Calculated properties

BaSb₂O₆ (barium metaantimonate) [P4/mmm, #123], biaxially strained by -2% in the (001) plane by DFT (r2SCAN) → cell length a 3.869 Å, lattice parameter c 8.197 Å, density ρ 6.455 g cm⁻³, mean distance to the closest neighbouring atom 2.046 Å, min. Sb–1NN distance 1.891 Å, maximum distance from Sb to its first-shell neighbors 2.207 Å
AlAs₂B [P4̄m2, #115], biaxially strained by +0.5% in the (001) plane by DFT (r2SCAN) → cell length a 3.678 Å, lattice parameter c 5.400 Å, density ρ 4.266 g cm⁻³, mean distance to the closest neighbouring atom 2.228 Å, min. B–1NN distance 2.170 Å, maximum distance from B to its first-shell neighbors 2.170 Å
LiNaS₄Ta₂ [P3̄m1, #164] by hybrid DFT (HSE06) → cell length a 3.352 Å, lattice parameter c 13.56 Å, density ρ 6.542 g cm⁻³, mean distance to the closest neighbouring atom 2.531 Å
A15 SbTi₃ by DFT (r2SCAN) → cell length a 5.201 Å, density ρ 6.263 g cm⁻³, mean distance to the closest neighbouring atom 2.677 Å [experiment: a = 5.218 Å (polycrystal, 295 K, powder XRD)]
Ru4GeSi3 [R3], at 8 GPa by DFT (r2SCAN) → cell length a 6.604 Å, lattice parameter c 8.191 Å, density ρ 9.037 g cm⁻³, mean distance to the closest neighbouring atom 2.381 Å, min. Si–1NN distance 2.372 Å, maximum distance from Si to its first-shell neighbors 2.945 Å
BiCa₄OP [I4mm, #107] by DFT (r2SCAN) → cell length a 4.596 Å, lattice parameter c 16.24 Å, density ρ 4.030 g cm⁻³, mean distance to the closest neighbouring atom 2.602 Å
Co₂CuTi₃ [P3̄m1, #164] by DFT (r2SCAN) → cell length a 4.260 Å, lattice parameter c 5.238 Å, density ρ 6.555 g cm⁻³, mean distance to the closest neighbouring atom 2.602 Å
AgGaSe₄Si [I4̄, #82] by DFT (r2SCAN) → cell length a 5.810 Å, lattice parameter c 10.29 Å, density ρ 4.984 g cm⁻³, mean distance to the closest neighbouring atom 2.363 Å [experiment: AgGaSe4Si (orthorhombic): density 5.003 g/cm³ (180 K, calculated from X-ray cell)]
Br₄InKTl₂ [P2/m, #10] by DFT (r2SCAN) → cell length a 8.146 Å, lattice parameter b 4.697 Å, lattice parameter c 8.159 Å, density ρ 4.975 g cm⁻³, mean distance to the closest neighbouring atom 3.310 Å, conventional unit-cell parameter β 109.3 deg
MgSe₂Te₃Zn₄ [I4̄m2, #119] by hybrid DFT (HSE06) → cell length a 4.269 Å, lattice parameter c 29.93 Å, density ρ 5.031 g cm⁻³, mean distance to the closest neighbouring atom 2.589 Å, min. Mg–1NN distance 2.585 Å, maximum distance from Mg to its first-shell neighbors 2.585 Å
Pt₂SnY₂ [Immm, #71] by DFT (r2SCAN) → cell length a 4.535 Å, lattice parameter b 5.764 Å, lattice parameter c 8.396 Å, density ρ 10.39 g cm⁻³, mean distance to the closest neighbouring atom 2.787 Å
ZnO [P63mc], -0.5% biaxial strain in the (11-20) plane by hybrid DFT (HSE06) → cell length a 3.227 Å, lattice parameter c 26.21 Å, density ρ 5.688 g cm⁻³, mean distance to the closest neighbouring atom 1.975 Å, min. Zn–1NN distance 1.972 Å, maximum distance from Zn to its first-shell neighbors 1.978 Å [experiment: unstrained ZnO (zincite, P63mc): density 5.6 g/cm³ (synthetic)]
AsGa₂In₂Sb₃ [Pmm2, #25] by DFT (r2SCAN) → cell length a 4.392 Å, lattice parameter b 4.408 Å, lattice parameter c 12.52 Å, density ρ 5.544 g cm⁻³, mean distance to the closest neighbouring atom 2.655 Å
GaV [Cmcm, #63], biaxially strained by -1.5% in the (001) plane by DFT (r2SCAN) → cell length a 2.653 Å, lattice parameter b 9.892 Å, lattice parameter c 4.178 Å, density ρ 7.311 g cm⁻³, mean distance to the closest neighbouring atom 2.500 Å, min. V–1NN distance 2.500 Å
CoGaAl2 [Cmcm] by DFT (r2SCAN) → cell length a 3.010 Å, lattice parameter b 9.194 Å, lattice parameter c 7.970 Å, density ρ 5.500 g cm⁻³, mean distance to the closest neighbouring atom 2.437 Å
HgO [P3221], +0.8% uniaxial strain along [0001] by HSE06+D3 → cell length a 3.667 Å, lattice parameter c 8.924 Å, density ρ 10.38 g cm⁻³, average Poisson strain -0.154 % [experiment: unstrained HgO (trigonal, P3121): a = 3.577, c = 8.681 Å, density 11.14 g/cm³]
BiNa₂O₆Ta [R3, #146], at 2 gigapascals by DFT (r2SCAN) → cell length a 5.549 Å, lattice parameter c 13.74 Å, density ρ 7.232 g cm⁻³, mean distance to the closest neighbouring atom 2.048 Å, min. O–1NN distance 1.960 Å, maximum distance from O to its first-shell neighbors 2.311 Å
Cu₄InLu [F4̄3m, #216] by DFT (r2SCAN) → cell length a 7.105 Å, density ρ 10.07 g cm⁻³, mean distance to the closest neighbouring atom 2.655 Å, min. Lu–1NN distance 2.946 Å, maximum distance from Lu to its first-shell neighbors 3.077 Å [experiment: a = 7.148 Å (powder XRD)]
Mg₂S₅Zn₃ [R3m, #160] by hybrid DFT (HSE06) → cell length a 3.899 Å, lattice parameter c 47.93 Å, density ρ 3.198 g cm⁻³, mean distance to the closest neighbouring atom 2.373 Å, min. Mg–1NN distance 2.412 Å, maximum distance from Mg to its first-shell neighbors 2.455 Å
LiInTe₂ (lithium indium ditelluride) [P3̄m1, #164], at 4 gigapascals by hybrid DFT (HSE06) → cell length a 4.129 Å, lattice parameter c 6.644 Å, density ρ 6.382 g cm⁻³, mean distance to the closest neighbouring atom 2.893 Å, min. In–1NN distance 2.932 Å, maximum distance from In to its first-shell neighbors 2.932 Å [experiment: LiInTe2 (tetragonal, I-42d) at ambient pressure: density 4.87 g/cm³]
B3AlP3As [Amm2], at 1.5 GPa by DFT (r2SCAN) → cell length a 3.377 Å, lattice parameter b 6.902 Å, lattice parameter c 9.776 Å, density ρ 3.312 g cm⁻³, mean distance to the closest neighbouring atom 2.062 Å
KO₄Rb₂Tc [I4̄, #82], at 2.5 gigapascals by DFT (r2SCAN) → cell length a 6.349 Å, lattice parameter c 7.419 Å, density ρ 4.131 g cm⁻³, mean distance to the closest neighbouring atom 2.144 Å, min. Rb–1NN distance 2.722 Å, maximum distance from Rb to its first-shell neighbors 2.830 Å
chalcopyrite BCuSe₂, -3% uniaxial strain parallel to [001] by DFT (r2SCAN) → cell length a 5.346 Å, lattice parameter c 9.380 Å, density ρ 5.755 g cm⁻³, mean distance to the closest neighbouring atom 2.157 Å, min. Cu–1NN distance 2.387 Å, maximum distance from Cu to its first-shell neighbors 2.387 Å
AuNa₂O₂Rb [Pnnm, #58] by hybrid DFT (HSE06) → cell length a 5.627 Å, lattice parameter b 10.12 Å, lattice parameter c 4.038 Å, density ρ 5.204 g cm⁻³, mean distance to the closest neighbouring atom 2.255 Å [experiment: a = 5.59, b = 9.928, c = 4.086 Å (diffraction, on the paper's own axes)]